First-principles data

formula  space group  functional  volume [Å³ per atom]  experimental value
CuNbN2  R-3m  r2SCAN+rVV10  12.3  -
RuLaAsO  P4/nmm  DFT (PBE)  18.4  -
intermetallic LaRhSn  Pnma  DFT (r2SCAN)  23.2  -
Li2CaMo2N4  R-3m  DFT (r2SCAN)  9.8  -
PtSrSi2As  I4mm  DFT (r2SCAN)  19.5  -
BiSbSi2Se6  R3  optB88-vdW  27.4  -
MgVO3 (magnesium vanadium oxide)  Pnma  DFT (r2SCAN)  9.4  MgVO3 (Cmmm): volume = 13.88 Å³/atom (diffraction)
intermetallic VMn  Pm-3m  DFT (r2SCAN)  13.2  volume = 12.19 Å³/atom (diffraction)